First-principles data

Q: What does rev-vdW-DF2 give for orthorhombic ordered WS1.5Se0.5 [Pmm2, no. 25] (-1% strain applied along the [001] axis)?
A: The calculated smallest direct gap is 1.204 eV.

Task: estimate the DFT (PBEsol) result for wurtzite gallium(III) nitride (+2.4% biaxial strain in (11-20), no Poisson relaxation) (remark: without LO-TO splitting).
Answer: highest zone-center phonon 632 cm-1
Experimentally, unstrained GaN (P63mc) has a highest zone-centre phonon of 692 cm⁻¹ (300 K, inelastic x-ray scattering).

Q: What does PET-OMat-S (machine-learned potential) give for Pb2SnTiO6 [P4mm] (at 3 GPa)?
A: The volume is 13.3 Å³/atom.

Q: What does PET-MAD-S 1.6 (machine-learned potential) give for rhombohedral BaHfGeCl [R3m, no. 160]?
A: The volume is 26.7 Å³/atom.

Task: estimate the MACE-MPA-0 (machine-learned potential) result for orthorhombic MnFePdNi5 [Amm2, no. 38] (-2.4% strain applied along the [010] axis).
Answer: energy relative to the unstrained cell 3.364 meV/atom and uniaxial stress, positive in tension -3.609 GPa

Q: What does DFT (PBE) give for trigonal YbReMnSb2 [P3m1, no. 156] (under 2 GPa pressure)?
A: The change in volume is -2.634 %.

Q: What does DFT (PBE) give for monoclinic ordered Sn0.5Si1.5GeC [Cm, no. 8]?
A: The lattice constant a is 16.31 Å, the lattice constant b is 3.057 Å, the lattice constant c is 5.304 Å, the density is 4.705 g/cm³, the mean distance to the nearest neighbour is 2.089 Å and the β of the conventional cell is 96.59 °.

Task: estimate the DFT (PBEsol) result for rhombohedral CoNiAl3 [R3m, no. 160] (biaxially strained by -1% in the (0001) plane).
Answer: volume 13.2 Å³/atom

Task: estimate the DFT (PBEsol) result for LuCrO3 [Pnma] (at 3 GPa) (remark: not the ground state).
Answer: change in volume -1.366 %

Q: What does PBEsol+D3(BJ) give for rock-salt SrS [Fm-3m] (+1% uniaxial strain along [001])?
A: The calculated band gap is 2.21 eV.
Experimentally, unstrained SrS (Fm-3m) has a band gap of 4.1 eV.

Task: estimate the DFT (PBE) result for V3Co20B6 [Fm-3m].
Answer: largest spin moment on one atom 0.980 μB

Q: What does PET-OMAD-S (machine-learned potential) give for monoclinic BaPdZnAs2 [C2/m, no. 12]?
A: The bulk modulus is 58 GPa.